| Formula | Symmetry | Case | experiment | Functional | Remark | Result |
|---|---|---|---|---|---|---|
| Ti5CrMn6 | Immm | at 10 GPa | - | r2SCAN | - | density of states within about 0.4 eV of the Fermi energy 0.877 states/eV per atom |
| In2Sc3AlN6 | Pm | - | - | WC | - | effective mass of electrons 0.47 m_0 |
| MgCu2HfTe4 | #121 | - | - | WC | without LO-TO splitting | top zone-centre optical mode 254 1/cm |
| ferroelectric thiourea (CH4N2S) | - | 2 GPa | - | r²SCAN0 | - | calculated band gap 5.32 eV |
| MnCu2 | #11 | - | - | SevenNet-l3i5 (machine-learned potential) | doubtful: it relaxed to a cell whose proportions differ from the given one's by over 8% | formation energy 0.09 eV per atom |
| lithium orthoniobate | #13 | - | - | PBEsol | - | calculated band gap 3.93 eV |
| Sn4Si2TeSe | P-6m2 | - | - | HSE06 | - | calculated band gap 0.00 eV |
| Ga2S2Te | #109 | - | - | PBEsol | - | effective mass of electrons 0.37 m_0 |
| Mo3GaC2 | P63/mmc | - | - | HSE06 | - | cell volume per atom 12.2 Å3/atom |
| Cu2MnHfS4 | #42 | - | - | AM05 | - | calculated band gap 1.00 eV |
| C18H10Cl2O2S2 | P-1 | at 2 GPa | C18H10Cl2O2S2 (P-1) at ambient pressure: optical gap = 2.08 eV (295 K, optical spectroscopy) | TASK | - | calculated band gap 1.52 eV |
| Si2H7NS | #9 | +1.5% biaxial strain parallel to (001) | - | TASK | - | effective mass of electrons 0.89 m_0 |
| Sc3Au2Ga | #123 | - | - | PBEsol | without LO-TO splitting | top zone-centre optical mode 233 1/cm |
| Hf2Pt2Co2ZnGa | #115 | +2.25% strain applied along the [110] axis | - | MACE-MPA-0 (machine-learned potential) | - | elastic strain energy -3.721 meV per atom; tension-positive uniaxial stress -2.580 GPa |
| Ru3Pd3Al5Sn | #35 | +1% biaxial strain in (001), no Poisson relaxation | - | r2SCAN | - | calculated band gap 0.00 eV |
| MoPtGa | #65 | uniaxial [100] strain of +2%, laterally clamped | - | r2SCAN | - | density of states within about 0.2 eV of the Fermi energy 0.571 states/eV per atom; elastic strain energy 5.042 meV per atom; tension-positive uniaxial stress 4.945 GPa |
| beta-diplatinum silicide | - | +6.75% [1-100]/[0001] shear strain | - | HSE06 | - | calculated band gap 0.00 eV |
| TaWB | P4/mbm | - | - | BLYP | - | density of states within about 0.4 eV of the Fermi energy 0.436 states/eV per atom |
| ordered Cd0.5Zn0.5BeS2 | #156 | - | - | SevenNet-l3i5 (machine-learned potential) | - | formation energy -0.80 eV per atom |
| Na5CuO2Te | #123 | - | - | PBEsol | - | cell volume per atom 20.5 Å3/atom |
| Fr3CuAg2Bi2 | C2/m | - | - | PET-MAD-S 1.6 (machine-learned potential) | without LO-TO splitting | top zone-centre optical mode 211 1/cm |
| Al2Ga2N3As | #156 | - | - | r2SCAN | - | cell volume per atom 13.4 Å3/atom |
| Nb4ZrSTe9 | #8 | - | - | LDA | doubtful: it includes the strain energy of another functional's geometry | formation energy -0.59 eV per atom |
| Fe2InSi | #123 | antiferromagnetic order between adjacent (110) planes | - | PBEsol | doubtful: the average over energy may be far from the value at the Fermi level itself, and can even change the other way | density of states within about 0.4 eV of the Fermi energy 1.187 states/eV per atom |
| Y2SnTe4 | Cm | - | - | HSE06 | - | unit-cell parameter a 15.89 Å; lattice parameter b 4.386 Å; lattice constant c 7.942 Å; calculated density 5.457 g cm⁻³; mean nearest-neighbor separation 3.035 Å; conventional unit cell angle β 117.5 deg |
| Al2Si2S5O | #8 | - | - | PBEsol | - | cell volume per atom 17.4 Å3/atom |
| Cu2TiSe2Te | #44 | +3% biaxial strain parallel to (001) | - | PBEsol | doubtful: the gap is so narrow that the bands may be inverted | hole effective mass (harmonic mean over directions) 0.398 m_0 |
| In5GaP5Sb | Pmm2 | - | - | MACE-MPA-0 (machine-learned potential) | - | Debye temperature from elastic constants 256.6 K |
| PbSnTe2 | Pmm2 | - | - | AM05+SOC | doubtful: it includes the strain energy of another functional's geometry | formation energy -0.29 eV per atom |
| CoPt2Ni8 | #12 | -0.5% biaxial strain parallel to (010) | - | r2SCAN | - | calculated band gap 0.00 eV |
| ScV2O6 | #12 | - | - | SevenNet-0 (machine-learned potential) | without LO-TO splitting | top zone-centre optical mode 894 1/cm |
| Cd2Zn2Hg2S3Se3 | #1 | 75% unlike-species pairs, P1 ordering | - | r2SCAN | - | formation energy -0.62 eV per atom |